Compound & Symmetry & System & Functional & Cell volume per atom [Å³/atom] & experiment \\
\hline
orthorhombic VPtGa & Cmcm & -1.5% uniaxial strain along [010] & MACE-MPA-0 (machine-learned potential) & 14.5 & - \\
tetragonal Fe$_{5}$CoRh$_{2}$ & P4$_{2}$/mmc & - & MACE-MPA-0 (machine-learned potential) & 12.7 & - \\
θ-aluminium oxide & C2/m & - & mBEEF & 9.3 & volume 9.37 Å³/atom (diffraction) \\
VWCN & P3m1 & +1.6% uniaxial strain along [1-100] & MACE-MPA-0 (machine-learned potential) & 9.6 & - \\
orthorhombic Fe$_{3}$CuPtNi$_{7}$ & Pmmm & - & PBEsol & 11.2 & - \\
rhombohedral BaLaBiZrO$_{6}$ & R3 & - & PBEsol & 16.3 & - \\
orthorhombic Ir$_{3}$RuO$_{8}$ & Immm & +1% uniaxial strain along [100] & PET-MAD-S 1.6 (machine-learned potential) & 10.6 & - \\
orthorhombic Ag$_{3}$GeS$_{4}$ & Pmn2$_{1}$ & - & PBEsol & 21.5 & - \\
monoclinic Li$_{2}$GeSe$_{3}$ & Cm & - & vdW-DF3-opt2 & 23.6 & - \\
tetragonal Al$_{7}$PSb$_{6}$ & I$\bar{4}$m2 & +0.5% uniaxial strain along [100] & HSE06 & 28.0 & - \\
monoclinic C$_{8}$H$_{18}$N$_{2}$Se$_{4}$ & C2/m & - & HSE06+D3 & 12.0 & - \\
rhombohedral Pb$_{5}$Hf$_{3}$Ti$_{2}$O$_{15}$ & R3m & at 5 GPa & PBEsol & 13.0 & - \\